{"formula": "SnMg4GeSi2N8", "sg": "P1", "xc": "HSE06@PBE", "computed min. direct gap [eV]": 4.297}
{"formula": "In2TeSe", "case": "isolated sheet", "xc": "HSE06@PBE", "computed min. direct gap [eV]": 1.776}
{"formula": "LiBaTeF", "sg": "P4/nmm", "case": "-1.6% equibiaxial strain in (110)", "xc": "PBE0@PBE", "computed min. direct gap [eV]": 4.032}
{"formula": "GaAlNP", "sg": "Pmc21", "xc": "r2SCAN", "computed min. direct gap [eV]": 0.674}
{"formula": "half-Heusler PtHfGe", "xc": "GW (G0W0@PBE)", "computed min. direct gap [eV]": 1.433}
{"formula": "PbSrAsBr", "sg": "Pmm2", "xc": "HSE06@PBE", "computed min. direct gap [eV]": 1.622}
{"formula": "PtHfS2Se2", "sg": "P2/m", "case": "strained +2.25% in shear between [001] and [010]", "xc": "HSE03", "computed min. direct gap [eV]": 1.342}
{"formula": "PZT 50/50 (Pb2ZrTiO6)", "sg": "P4mm", "xc": "HSE06", "computed min. direct gap [eV]": 3.449}
{"formula": "Al2GaInP4", "sg": "P-42m", "xc": "HSE06@PBE", "computed min. direct gap [eV]": 2.289}
{"formula": "Al4Ga4P3As5", "sg": "Pm", "case": "+0.8% axial strain in the [010] direction", "xc": "RPBE", "computed min. direct gap [eV]": 1.235}
{"formula": "ZnHg2Te3", "sg": "C2", "case": "+1% axial strain in the [100] direction", "xc": "HSE06", "computed min. direct gap [eV]": 1.420}
{"formula": "Sn3SSe5", "sg": "R3", "case": "+0.75% equibiaxial strain in (0001)", "observed": "unstrained Sn3SSe5 (alloy, P-3m1): optical gap 1.41 eV (300 K, piezoreflectance)", "xc": "HSE06@PBE", "computed min. direct gap [eV]": 1.341}
{"formula": "PdTe2", "case": "sheet, +2% biaxial strain in its plane", "xc": "HSE06@PBE", "computed min. direct gap [eV]": 1.863}
{"formula": "Ga4PAs3", "sg": "Amm2", "observed": "Ga4PAs3 (alloy, F-43m): band gap 1.72 eV (film, photoluminescence)", "xc": "GW (G0W0@PBEsol)", "computed min. direct gap [eV]": 1.147}
{"formula": "GaInO3", "sg": "R-3", "case": "under 8 GPa", "observed": "GaInO3 (β-Ga2O3 type, C2/m) at ambient pressure: band gap 3.3 eV (approximate)", "xc": "GW (G0W0@PBE)", "computed min. direct gap [eV]": 3.701}
{"formula": "Sn3S4Se2", "case": "sheet", "xc": "HSE06@PBE", "computed min. direct gap [eV]": 1.778}
{"formula": "BaCaZr2O6", "sg": "Imm2", "case": "-2.25% uniaxial strain along [100], other dimensions held", "xc": "PBE", "computed min. direct gap [eV]": 3.766}
{"formula": "2H-WSe2", "sg": "P63/mmc", "observed": "smallest direct gap 1.62 eV (spectroscopic ellipsometry)", "xc": "GW (G0W0@PBE)", "remark": "doubtful", "computed min. direct gap [eV]": 2.848}
{"formula": "Zr2SrBaO6", "sg": "Imm2", "case": "under 8 GPa", "xc": "r2SCAN+rVV10", "computed min. direct gap [eV]": 4.235}
{"formula": "AlGaSc3N5", "sg": "R3m", "xc": "PBE", "computed min. direct gap [eV]": 1.573}
{"formula": "alpha-manganese(II) telluride", "sg": "P63/mmc", "case": "+2.4% equibiaxial strain in (0001)", "observed": "unstrained MnTe (NiAs type, P63/mmc): smallest direct gap 1.3 eV (approximate)", "xc": "WC", "remark": "doubtful: the gap is so narrow that the bands may be crossed or inverted", "computed min. direct gap [eV]": 0.304}
{"formula": "WMo3S2Se6", "sg": "Cm", "case": "-1.5% biaxial strain in the (100) plane", "xc": "rev-vdW-DF2", "computed min. direct gap [eV]": 1.214}
{"formula": "PbTlI2Br", "sg": "P4/mmm", "xc": "PBE0@PBE", "computed min. direct gap [eV]": 2.370}
{"formula": "Mg4TeO7", "sg": "F-43m", "case": "-1.2% equibiaxial strain in (001)", "xc": "HSE06@PBE", "computed min. direct gap [eV]": 2.453}
{"formula": "tetragonal bismuth oxide bromide", "case": "+1.5% axial strain in the [100] direction", "observed": "unstrained BiOBr (P4/nmm): smallest direct gap 3.0 eV (293 K, optical absorption)", "xc": "HSE03", "computed min. direct gap [eV]": 2.999}
{"formula": "O2-LCO", "sg": "P63mc", "case": "-1.5% equibiaxial strain in (0001)", "xc": "LDA", "computed min. direct gap [eV]": 0.858}
{"formula": "Cs3PBr6", "sg": "Fm-3m", "xc": "vdW-DF-cx", "computed min. direct gap [eV]": 2.530}
{"formula": "ZnSnS2", "sg": "Pm", "xc": "r2SCANh", "remark": "doubtful: the step to a band edge, which was taken from another method's bands, may not hold here", "computed min. direct gap [eV]": 0.636}
{"formula": "Ga3InTeSe3", "sg": "P3m1", "case": "+2% equibiaxial strain in (0001)", "xc": "r2SCAN", "computed min. direct gap [eV]": 0.212}
{"formula": "rock-salt strontium telluride", "observed": "smallest direct gap 3.6 eV (optical spectroscopy)", "xc": "HSE06@PBE", "computed min. direct gap [eV]": 3.236}
{"formula": "Mg2SSe", "sg": "P-4m2", "case": "ε_biax = +3.6% in the (001) plane, all other strains zero", "xc": "GW (G0W0@PBEsol)", "computed min. direct gap [eV]": 3.916}
{"formula": "rhombohedral PZO", "sg": "R3m", "xc": "r2SCAN", "computed min. direct gap [eV]": 3.552}